First-principles data

- tetragonal gallium(III) sulfide (I4₁md, #109): DFT-PBEsol average volume per atom 24.0 Å³ per atom [experiment: Ga2S3 (Cc): volume = 21.34 Å³/atom (294 K, diffraction)]
- VPd2Au (P4/mmm), -1.5% uniaxial strain along [100]: HISS+SOC average volume per atom 15.0 Å³ per atom
- monoclinic AlIn₃Ge₂S₂ (C2, #5): MACE-MPA-0 (machine-learned potential) average volume per atom 26.9 Å³ per atom
- monoclinic AuSnIn₂ (Pm, #6): DFT (LDA) average volume per atom 23.6 Å³ per atom
- orthorhombic scandium niobate (Cmc2₁, #36), under biaxial strain of +2.4% in the (001) plane: PET-MAD-S 1.6 (machine-learned potential) average volume per atom 13.1 Å³ per atom
- hexagonal SiSn (P-6m2, #187), at 1.5 gigapascals: SCAN0 (remark: doubtful: the cell may not be fully relaxed) average volume per atom 25.9 Å³ per atom
- β-vanadium pentoxide, under biaxial strain of +1.2% in the (001) plane: r²SCAN+D3(BJ) average volume per atom 11.3 Å³ per atom [experiment: unstrained V2O5 (Pmmn): volume = 12.91 Å³/atom (diffraction)]
- CsLi2BiBr6 (R-3): DFT-r2SCAN average volume per atom 37.4 Å³ per atom
- tetragonal Sr₂RuGaN (P4/mmm, #123): SevenNet-l3i5 (machine-learned potential) average volume per atom 23.1 Å³ per atom
- KYO2 (P63/mmc): DFT-PBEsol average volume per atom 15.7 Å³ per atom
- tetragonal CaNi₄AsP₂ (P4/mmm, #123): DFT-PBEsol average volume per atom 13.6 Å³ per atom
- GaAl3AsSb3 (R3m): DFT-r2SCAN average volume per atom 27.6 Å³ per atom
- tetragonal La₄Au₃Li (P4/mmm, #123): PET-OMat-S (machine-learned potential) average volume per atom 27.9 Å³ per atom
- Na3MnH6 (R-3): DFT-HSE06 average volume per atom 10.8 Å³ per atom
- orthorhombic Li₅CdCu₄ (Cmmm, #65): DFT (LDA) average volume per atom 13.0 Å³ per atom
- rhombohedral MgRh₅ (R32, #155), at 12 gigapascals: DFT (LDA) average volume per atom 13.0 Å³ per atom
- tetragonal Ni₂C (I4/mcm, #140): PET-OMat-S (machine-learned potential) average volume per atom 8.7 Å³ per atom
- tetragonal SrZn₂SiAs (I4mm, #107): DFT-HSE06 average volume per atom 20.5 Å³ per atom
- NbIrCo (P63/mmc), +1.2% uniaxial strain along [11-20]: DFT-r2SCAN average volume per atom 13.9 Å³ per atom
- monoclinic Cd₃HgSe₂STe (Cm, #8): Stillinger-Weber (force field) average volume per atom 28.4 Å³ per atom
- tetragonal Ga₄NP₂As (P-4m2, #115): DFT (LDA) average volume per atom 17.8 Å³ per atom
- cubic V₃PtN (Pm-3m, #221): LAK average volume per atom 12.3 Å³ per atom
- tetragonal Ca₂PdIn (P4/mmm, #123): DFT (LDA) average volume per atom 22.9 Å³ per atom
- rhombohedral CuGe₄S₂Se₃ (R3m, #160): DFT-r2SCAN (remark: doubtful: it relaxed to a cell whose proportions differ from the given one's by over 8%) average volume per atom 22.5 Å³ per atom